C6H15Cl3N3P3 (P-1): theory against experiment

Volume
- expt.: 11.81 Å³/atom (180 K, diffraction)
- calculated, r2SCAN+rVV10: 11.14 Å³/atom